Calculated properties

[PBEsol] RbAgC2 in P4_2/mmc, #131: elastic modulus C33 = 12.56 GPa, elastic modulus C44 = 2.16 GPa, optical transition energy (median) = 5.387 eV, Poisson's ratio from the Hill-averaged bulk and shear moduli = 0.298
[LDA] CrPS4, 2D slab: electron affinity = 5.0 eV
[LDA] Ca2InGaN2 in P4mm, #99: formation energy from the elements = -0.8 eV/atom
[r2SCAN] KAt in Fm-3m, #225: formation energy from the elements = -1.7 eV/atom
[r2SCAN] Ca2OsBiO6 in R-3, -3% biaxial strain in the (0001) plane: calculated energy gap = 0.6 eV
[HSE06+D3(BJ)] C17H13F3O5S in P-1, #2, at a pressure of 0.5 GPa (remark: doubtful: the cell isn't fully relaxed): lowest optical-branch frequency at the BZ center (negative for an imaginary mode) = 32.46 cm^-1
[rVV10] CO2 in Pnma, #62, initial structure: Pnma (remark: doubtful: two programs disagree under rVV10): average volume per atom = 14 A^3/atom; vs measured: CO2 (Pa-3): volume = 14.82 Å³/atom (150 K, diffraction)
[HSE06] PtSn4 in P3_121, #152: average volume per atom = 24 A^3/atom; vs measured: PtSn4 (Ccce): volume = 23.39 Å³/atom (diffraction)
[PBEsol] Ga2Al8P4Sb5As in C2, #5, biaxial ε∥ = -1%, (001) plane: average volume per atom = 25 A^3/atom
[PBEsol] LaScOSe2 in P4/nmm, #129: average volume per atom = 22 A^3/atom
[LDA] BaMn2N3 in Cmcm, #63: D(E) averaged from about 0.4 eV below to about 0.4 eV above EF = 0.594 states/eV per atom
[r2SCAN+D3(BJ)] In2TeSe in P3m1: calculated Eg^dir = 0.571 eV
[r2SCAN] BaZrF6 in Fm-3m, #225, biaxial ε∥ = -2.25%, (110) plane: average volume per atom = 24 A^3/atom; vs measured: unstrained BaZrF6 (Cmme): volume = 15.02 Å³/atom (293 K, diffraction)
[PBEsol] Au4CuIn5 in P3m1, #156: D(E) averaged from about 0.2 eV below to about 0.2 eV above EF = 0.333 states/eV per atom
[r2SCAN] ordered Ga0.75Al0.25N in P3m1, #156, +0.8% [0001] uniaxial strain: unit-cell edge length a = 3.162 Å, lattice parameter c = 20.75 Å, mass density = 5.401 g cm⁻³, nearest-neighbor distance averaged over all atoms = 1.928 Å, distance from aluminum to the closest atom in its first coordination shell = 1.898 Å, longest Al–X distance (X = first-shell neighbor) = 1.916 Å
[PET-MAD-S 1.6 (machine-learned potential)] In3Ga2AsSb4 in Imm2, #44: lowest optical-branch frequency at the BZ center (negative for an imaginary mode) = 36.83 cm^-1
[LAK] SrPtGe3 in I4mm: calculated energy gap = 0.0 eV; vs measured: band gap = 0 eV (BaNiSn3 type, a metal, no gap)
[r2SCAN] Be2HgSSe2 in Cmc2_1, #36: formation energy from the elements = -0.7 eV/atom
[HSE06] Sc4NiAu2Ga in R-3m: lowest optical-branch frequency at the BZ center (negative for an imaginary mode) = -44.29 cm^-1
[r2SCAN] Li4Ag3 in I4/mmm, #139, fixed Mg4Ag3 cell: D(E) averaged from about 0.2 eV below to about 0.2 eV above EF = 0.313 states/eV per atom
[DD-RSH-CAM] Li2CdSiS2Se2 in Pm, #6: optical transition energy (median) = 7.976 eV
[HSE06] TaPt2Ni in Pmmn, #59: Debye characteristic temperature from elastic data = 320.9 K
[r2SCAN] Mo2FeB2 in P4/mbm, #127 (remark: doubtful: two programs disagree under PBEsol): Im(ñ) at 589 nm = 3.494, Im(ñ) at 193 nm = 2.546
[v2-sregTM] Rb3NaAu2Sb2 in Pm, #6, fixed K3NaAu2Sb2 cell: effective mass of electrons = 0.32 m_e